## Ra2YMoO6 in Fm-3m
GGA-PBEsol results
mean atomic volume: 14.9 Å3/atom

## YInO3 in Pnma, -1.5% biaxial strain in the (001) plane
r2SCAN+D3(BJ)-ATM results
mean atomic volume: 12.6 Å3/atom
expt.: unstrained YInO3 (P63cm): volume 13.86 Å³/atom (diffraction)

## Ta2NbSi2 in P4/mbm
PET-OMAD-S (machine-learned potential) results
mean atomic volume: 15.5 Å3/atom

## CuAgCdSiSe2Te2 in P1
PBEsol0 results
mean atomic volume: 25.9 Å3/atom

## rubidium hydrosulfide in P2_1/m, +1.5% (010) biaxial strain
LDA results
mean atomic volume: 24.1 Å3/atom

## LiC2HO2 in P-1, uniaxial strain ∥ [100]: -1.5%
PET-MAD-S 1.6 (machine-learned potential) results
mean atomic volume: 9.7 Å3/atom
expt.: unstrained LiC2HO2 (P-1): volume 9.79 Å³/atom (120 K, diffraction)

## TaNi2 in Immm
r2SCAN-L results
mean atomic volume: 13.1 Å3/atom
expt.: TaNi2 (I4/mmm): volume 13.23 Å³/atom (diffraction)

## MgAc2O4 in I4/mmm
r²SCAN results
mean atomic volume: 14.7 Å3/atom

## CaPbF4 in P4/mmm
optPBE-vdW results
mean atomic volume: 15.9 Å3/atom

## Cd4SeTe3 in Pm, -1% (001) biaxial strain
HSE results
mean atomic volume: 33.4 Å3/atom

## SnGeSi6 in R3
GGA-PBEsol results
mean atomic volume: 19.7 Å3/atom

## Cu2PdZn4 in I4/mmm
GGA-PBEsol results
mean atomic volume: 14.2 Å3/atom

## Mn2Ge in P6_3/mmc, -0.5% (0001) biaxial strain
r2SCAN+rVV10 results
mean atomic volume: 13.4 Å3/atom

## ReMoS3Te in P3m1
optB88-vdW results
mean atomic volume: 20.0 Å3/atom

## ScBiAs2O8 in Pnc2
HSE results
mean atomic volume: 11.9 Å3/atom

## polar orthorhombic zirconia
r²SCAN results
mean atomic volume: 11.4 Å3/atom
expt.: volume 11.28 Å³/atom (diffraction)

## Rb2TlInO4 in P2/m, +1% (010) biaxial strain
r2SCAN+D3(BJ)-ATM results
mean atomic volume: 16.2 Å3/atom

## Ti3NbMoGa3 in P4mm
SevenNet-l3i5 (machine-learned potential) results
remark: doubtful: it relaxed to a cell whose proportions differ from the given one's by over 8%
mean atomic volume: 16.3 Å3/atom

## Ta4Ni5Ir3 in C2/m
BEEF-vdW results
mean atomic volume: 14.3 Å3/atom

## ZrSeTe in P-3m1
LDA results
mean atomic volume: 25.2 Å3/atom

## Ta2V4C3N3 in P3m1
r²SCAN results
mean atomic volume: 9.5 Å3/atom

## barium tellurite in P2_1/m
r²SCAN results
mean atomic volume: 18.8 Å3/atom
expt.: volume 18.76 Å³/atom (diffraction)

## In2Al2AsBi3 in P3m1
PET-OMAD-S (machine-learned potential) results
mean atomic volume: 32.4 Å3/atom

## InAl2P2Sb in Cm
GGA-PBEsol results
mean atomic volume: 24.6 Å3/atom